DFT results

At the r2SCAN+D3(BJ) level, rhombohedral VS2 in No. 160 (uniaxial strain ∥ [1-100]: -3.6%) shows a net spin moment of 0.32 μB per atom. At the HSE06+D3(BJ) level, orthorhombic VSc3O4Br4 in No. 42 shows a net spin moment of 0.17 μB per atom. At the r²SCAN level, trigonal Ni2Pt7 in No. 162 shows a net spin moment of 0.45 μB per atom. At the LDA+U level, rhombohedral AuFeF6 in No. 148 shows a net spin moment of 0.38 μB per atom. At the PBEsol+SOC level, hexagonal Al3Co2Nb3 in No. 189 shows a net spin moment of 0.21 μB per atom. At the GGA-PBEsol level, tetragonal CrRb2F5 in No. 123 (ε_biax = +3% in the (001) plane) shows a net spin moment of 0.00 μB per atom. According to HSE, tetragonal AgMnSc2C in No. 123 (uniaxial strain ∥ [001]: +0.5%) has a net spin moment of 0.00 μB per atom. At the vdW-DF-cx level, monoclinic FeMn2CrTi2 in No. 12 (remark: doubtful) shows a net spin moment of 0.42 μB per atom. According to DFT-LDA, orthorhombic FeF4 in No. 65 (uniaxial strain ∥ [100]: +0.75%) (remark: not the ground state) has a net spin moment of 0.00 μB per atom. According to HLE17, tetragonal PdPtFe2 in No. 123 (ε_biax = +0.8% in the (001) plane) has a net spin moment of 1.72 μB per atom. According to DD-RSH-CAM, cubic NiMg3O4 in No. 221 (uniaxial strain ∥ [110]: -1.5%) has a net spin moment of 0.00 μB per atom. At the MS2 level, Heusler Fe2MnSi shows a net spin moment of 0.75 μB per atom. As measured, Fe2MnSi (Fm-3m) has a saturation moment per atom of 0.525 μB (magnetization). At the HSE level, cubic Ru3FeCo4 in No. 229 shows a net spin moment of 2.24 μB per atom. According to DFT-LDA, Bi2CuO4 in P4/ncc (remark: not the ground state) has a net spin moment of 0.12 μB per atom. At the PBEsol+U level, orthorhombic Fe3Sr2O5 in No. 65 (lattice parameters set to Sr2Cu3O5 values) shows a net spin moment of 1.19 μB per atom. According to r²SCAN, theta-MnN (ε_biax = +1.6% in the (001) plane) has a net spin moment of 0.00 μB per atom.